DFT results

Crystal; Space group; measured; Method; Volume [Å³ per atom]
CoHfO3; R-3, #148; -; r2SCAN+U; 11.6
CuMgPS4; I-4, #82; -; r2SCAN meta-GGA; 21.2
LaAsS; Pnma, #62; -; r2SCANh; 24.2
Zn16TcP7N24; Pm, #6; -; r2SCANh; 10.6
Y5Si4; Pnma; -; r2SCAN meta-GGA; 23.4
In2Hf7N8; P-6m2, #187; -; r2SCAN meta-GGA; 13.3
Pt2Ga; Pnma; Pt2Ga (Pmma): volume = 14.67 Å³/atom (diffraction); r2SCAN meta-GGA; 14.9
V2B2C; R-3m, #166; -; r2SCAN meta-GGA; 8.3
Sr12Ga4Al10O32Te; I-4, #82; -; r2SCAN meta-GGA; 16.4
TbSnGe; Cmcm, #63; -; r2SCAN meta-GGA; 23.9
Cs2CuPdCl5; P4/mmm, #123; -; r2SCAN meta-GGA; 27.4
CsSi (cesium monosilicide); I-42m, #121; CsSi (P-43n): volume = 38.53 Å³/atom (293 K, diffraction); r2SCAN+rVV10; 41.2
RaCuO2; P4/mmm, #123; -; r2SCAN+U; 16.2
Mg15CdO16; Cmmm, #65; -; HSE06 hybrid DFT; 9.5
Zr2TiO6; P42/mnm, #136; -; HSE06 hybrid DFT; 11.9
monoclinic lanthanum borate; -; volume = 12.86 Å³/atom (diffraction); r2SCAN meta-GGA; 12.9